DFT results

Task: estimate the r²SCAN+U result for Sn2FeFrO6 (P-1).
Answer: maximum atomic magnetic moment μ_max 3.98 μB, saturation magnetisation μ_0M_s 0.00 T and energy of the lowest non-ferromagnetic order relative to the ferromagnetic state -5.7 meV per magnetic atom

Task: estimate the r²SCAN+U result for Fe2NiLi3F12 (I4_1md).
Answer: maximum atomic magnetic moment μ_max 4.04 μB, saturation magnetisation μ_0M_s 0.06 T and energy of the lowest non-ferromagnetic order relative to the ferromagnetic state -29.7 meV per magnetic atom

Task: estimate the DFT-r2SCAN result for MAB phase AlMn2B2 (Cmmm).
Answer: maximum atomic magnetic moment μ_max 2.39 μB, saturation magnetisation μ_0M_s 0.00 T, absolute spin polarisation at the Fermi level 0.0 % and energy of the lowest non-ferromagnetic order relative to the ferromagnetic state -126 meV per magnetic atom
In the lab, it shows an ordered moment of 0.71 μB (for Mn, at 1.6 K, by neutron diffraction).

Q: What does DFT-PBE give for UPtSb (Imm2)?
A: The maximum atomic magnetic moment μ_max is 2.32 μB, the saturation magnetisation μ_0M_s is 0.00 T, the absolute spin polarisation at the Fermi level is 0.0 % and the energy of the lowest non-ferromagnetic order relative to the ferromagnetic state is -45 meV per magnetic atom.

Task: estimate the r²SCAN+U result for MnK2O3 (C2/c).
Answer: maximum atomic magnetic moment μ_max 2.63 μB, saturation magnetisation μ_0M_s 0.00 T and energy of the lowest non-ferromagnetic order relative to the ferromagnetic state -63 meV per magnetic atom

Q: What does DFT-r2SCAN give for LuNi4Sb (F-43m)?
A: The maximum atomic magnetic moment μ_max is 0.49 μB, the saturation magnetisation μ_0M_s is 0.25 T, the absolute spin polarisation at the Fermi level is 36 % and the energy of the lowest non-ferromagnetic order relative to the ferromagnetic state is 3 meV per magnetic atom.

Task: estimate the DFT-PBE result for Pt2Mn6N (P4/mmm).
Answer: maximum atomic magnetic moment μ_max 3.27 μB, saturation magnetisation μ_0M_s 0.00 T, absolute spin polarisation at the Fermi level 0.0 % and energy of the lowest non-ferromagnetic order relative to the ferromagnetic state -292 meV per magnetic atom

Q: What does r²SCAN+U give for RhMnSbO6 (P4_2nm) (remark: the magnetic order is undecided)?
A: The maximum atomic magnetic moment μ_max is 2.67 μB, the saturation magnetisation μ_0M_s is 0.37 T and the energy of the lowest non-ferromagnetic order relative to the ferromagnetic state is 2 meV per magnetic atom.